DFT results

Crystal & Space group & Case & measured & Method & Remark & Result \\
\hline
SnSi$_2$ & I4/mmm, #139 & - & - & DFT (r2SCAN) & - & density of states within about 0.2 eV of the Fermi energy 0.430 states/eV per atom; Fermi velocity averaged over the Fermi surface 13.22 10⁵ m/s \\
Hf$_2$ScRbO$_6$ & Amm2, #38 & - & - & DFT (r2SCAN) & - & a-axis lattice constant 8.144 Å; b 5.696 Å; unit-cell edge length c 5.953 Å; crystallographic density D$_x$ 7.016 g/cm³; mean distance to the closest neighbouring atom 2.093 Å; d$_{min}$(Hf–first shell) 2.017 Å \\
In$_2$Sb$_2$Se$_3$Te$_3$ & Cm, #8 & fixed Bi$_2$Sb$_2$Se$_3$Te$_3$ cell & - & PBE+D3(BJ) & - & mean distance to the closest neighbouring atom 2.859 Å; average distance from the In site to its 6 nearest neighbors 2.973 Å \\
ordered In$_{0.5}$Ga$_{0.5}$Sb & F$\bar{4}$3m, #216 & - & - & hybrid DFT (HSE06) & doubtful: it includes the strain energy of another functional's geometry & energy relative to the P$\bar{4}$m2 ordering 8.035 meV/atom \\
cadmium gallium sulfide (CdGa$_2$S$_4$) & Fd$\bar{3}$m, #227 & - & CdGa2S4 (I-4): highest zone-centre phonon = 363 cm⁻¹ (single crystal, room-temperature Raman) & PET-MAD-S 1.6+D3(BJ) (machine-learned potential) & without LO-TO splitting & ω$_{max}$(Γ) 413 cm-1 \\
bismuthinite (bismuth sulphide) & Pnma, #62 & (001) biaxial strain, ε = -2.4% & unstrained Bi2S3 (Pnma): volume = 25.35 Å³/atom (diffraction) & r²SCAN+D3(BJ) & - & cell volume per atom 24.3 Å³ per atom \\
FeCo & Cmm2, #35 & (010) biaxial strain, ε = +4.5% & unstrained FeCo (phase not stated): band gap = 0 eV (metallic, no gap) & WC & - & computed band gap 0.00 eV \\
ordered Ta$_{0.2}$Nb$_{0.8}$P & C2/m, #12 & - & - & PET-OMat-S (machine-learned potential) & - & lowest zone-centre optic mode frequency (negative when imaginary) -65.30 cm-1 \\
Mn$_2$ZnTe$_4$ & Fd$\bar{3}$m, #227 & (111) biaxial strain, ε = +0.75% & unstrained Mn2ZnTe4 (spinel, Fd-3m): a = 11 Å (sample contains ZnTe and unknown impurity, X-ray diffraction) & DFT (PBE) & - & a-axis lattice constant 11.53 Å; crystallographic density D$_x$ 5.949 g/cm³; mean distance to the closest neighbouring atom 2.705 Å; d$_{min}$(Zn–first shell) 2.671 Å; longest Zn–X distance (X = first-shell neighbor) 2.678 Å; ε$_⊥$ (normal to the (111) plane) -0.608 % \\
TiCa$_2$SiO$_6$ & Fm$\bar{3}$m, #225 & (001) biaxial strain, ε = +3% & - & DFT (PBE) & - & electron effective mass m* 1.06 m₀ \\
BaSc2SnO6 & R32 & at 8 GPa & - & rigid-ion Morse (force field) & - & cell volume per atom 12.6 Å³ per atom \\
Tl$_2$Ge$_2$Cl$_3$Br$_3$ & P$\bar{4}$m2, #115 & pressure: 1 GPa & - & DFT (PBEsol) & - & a-axis lattice constant 5.205 Å; unit-cell edge length c 10.41 Å; crystallographic density D$_x$ 5.298 g/cm³; mean distance to the closest neighbouring atom 2.793 Å; d$_{min}$(Cl–first shell) 2.513 Å; longest Cl–X distance (X = first-shell neighbor) 2.602 Å \\
Ni$_2$Fe$_3$ & P4/mmm, #123 & - & - & vdW-DF-cx & - & E$_{form}$ -0.02 eV/atom \\
Rb$_3$Sb$_2$Cl$_9$ & P321, #150 & - & - & DFT (r2SCAN) & - & electron effective mass m* 0.93 m₀ \\
In4Te5O & Cm & - & - & DFT (r2SCAN) & - & cell volume per atom 35.7 Å³ per atom \\
Mn$_2$CaSb$_2$ & P$\bar{3}$m1, #164 & - & ordered moment = 3.46 μB (for Mn, neutron diffraction) & BLYP & - & maximum site-projected spin moment 4.022 μ_B \\
Ni$_2$BaAs$_2$ & C2/m, #12 & - & - & DFT (PBEsol) & - & a-axis lattice constant 12.10 Å; b 4.113 Å; unit-cell edge length c 4.143 Å; crystallographic density D$_x$ 6.906 g/cm³; mean distance to the closest neighbouring atom 2.528 Å; cell angle beta (conventional cell) 109.3 deg \\
Al$_2$LuLaO$_6$ & I$\bar{4}$2m, #121 & - & - & PBE0@PBE & - & computed minimum direct band gap 6.330 eV \\
Ti$_3$C$_2$Ge & P6$_3$/mmc, #194 & - & a = 3.07, c = 17.76 Å, density = 5.55 g/cm³ (theoretical density from lattice parameters) & DFT (PBEsol) & - & a-axis lattice constant 3.066 Å; unit-cell edge length c 17.72 Å; crystallographic density D$_x$ 5.529 g/cm³; mean distance to the closest neighbouring atom 2.202 Å; d$_{min}$(Ti–first shell) 2.076 Å; longest Ti–X distance (X = first-shell neighbor) 2.178 Å \\
W2MoO9 & Cmmm & +3% biaxial strain in the (010) plane & - & DFT (PBEsol) & doubtful & energy relative to the unstrained structure 37.26 meV/atom \\
ZrFe$_2$SrO$_6$ & P4/mmm, #123 & pressure: 12 GPa & - & hybrid DFT (HSE06) & - & magnetization M 0.20 Bohr magnetons per atom \\
HfAl$_2$SrO$_6$ & R32, #155 & - & - & MACE-MPA-0 (machine-learned potential) & - & cell volume per atom 10.5 Å³ per atom \\
Pb2TiSnO6 & P4/mmm & - & - & DFT (PBEsol) & doubtful & electron effective mass m* 0.73 m₀ \\
Zn4Se3Te & P3m1 & - & - & Stillinger-Weber (force field) & - & Voigt–Reuss–Hill shear modulus 31.91 GPa; VRH Young's modulus 83.96 GPa; elastic stiffness constant C$_{11}$ 139.9 GPa; elastic stiffness constant C$_{12}$ 64.27 GPa; elastic stiffness constant C$_{13}$ 45.63 GPa; elastic stiffness constant C$_{33}$ 104.3 GPa \\
Ca$_3$P$_2$As$_4$I$_4$ & P3m1, #156 & - & - & PET-OMAD-S (machine-learned potential) & doubtful: it relaxed to a cell whose proportions differ from the given one's by over 8% & cell volume per atom 30.2 Å³ per atom \\
CsScBr2Cl & P4/mmm & +2.25% biaxial strain in the (110) plane, other dimensions held & - & DFT (PBEsol) & - & computed band gap 0.00 eV \\
ordered Mg$_{0.75}$Zn$_{0.25}$Se & P3m1, #156 & - & - & DFT-LDA & - & crystallographic density D$_x$ 3.854 g/cm³; mean distance to the closest neighbouring atom 2.494 Å; a-axis lattice constant 4.098 Å; unit-cell edge length c 13.45 Å; average distance from the Se site to its 4 nearest neighbors 2.514 Å \\
Ta2Si3C5 & I-4m2 & - & - & DFT (PBEsol) & - & density of states within about 0.2 eV of the Fermi energy 0.421 states/eV per atom \\
SnHf$_3$O$_8$ & P$\bar{4}$3m, #215 & - & - & DFT-LDA & - & cell volume per atom 10.6 Å³ per atom \\
vacancy-ordered double perovskite cesium hexachloroplatinate(IV) & - & - & volume = 29.35 Å³/atom (diffraction) & DFT-LDA & - & cell volume per atom 26.4 Å³ per atom \\
ordered Cd$_{0.5}$Zn$_{0.5}$O & R$\bar{3}$m, #166 & - & - & SevenNet-0 (machine-learned potential) & - & Voigt–Reuss–Hill shear modulus 34.45 GPa; VRH Young's modulus 96.27 GPa; ΔE relative to R3m 46.15 meV/atom; Poisson's ratio ν$_H$ in the Hill approximation 0.397; longitudinal acoustic velocity (polycrystalline average) 5.257 km s⁻¹; v$_t$ (polycrystal) 2.170 km s⁻¹ \\
VAlC$_2$ & P3m1, #156 & -1% [0001] uniaxial strain & - & PET-OMat-S (machine-learned potential) & - & cell volume per atom 10.7 Å³ per atom \\